| crystal | symmetry | system | theory | remark | cell volume per atom [Å3/atom] | lab value |
|---|---|---|---|---|---|---|
| Ge2SbInTe5 | P3m1 | - | rVV10 | - | 31.0 | - |
| monoclinic TaMo₂Cu₂Al₆ | Cm | biaxial ε∥ = +1.6%, (001) plane | revTPSS | - | 14.9 | - |
| orthorhombic zirconium(IV) silicate | Cmmm | - | PBE | - | 10.6 | ZrSiO4 (I41/amd): volume 10.95 Å³/atom (diffraction) |
| hexagonal CrFeAs | P6̄2m | - | PBE | not the ground state | 13.0 | - |
| tetragonal ordered SrZr₀.₅Ti₀.₅O₃ | P4/mmm | - | PBE | - | 13.4 | - |
| orthorhombic SnWO₅ | Pmn2₁ | biaxial ε∥ = -2%, (001) plane | PBE | - | 14.3 | - |
| trigonal In₂GaSe₂S₂ | P3m1 | at a pressure of 8 GPa | r2SCAN+D3(BJ) | - | 22.2 | - |
| tetragonal copper indium oxide | P4mm | at a pressure of 3 GPa | PBEsol | - | 11.5 | CuInO2 (R-3m) at ambient pressure: volume 13.60 Å³/atom (diffraction) |
| monoclinic lanthanum yttriate | P2₁/m | - | PBEsol | - | 14.6 | - |
| monoclinic AlCu | C2/m | - | PBE | - | 13.8 | - |
| monoclinic B₆N₅As | Cm | at a pressure of 8 GPa | r²SCAN | - | 6.9 | - |
| tetragonal CaNi₂O₄ | I4₁/a | biaxial ε∥ = +3.6%, (001) plane | PBEsol | - | 11.2 | - |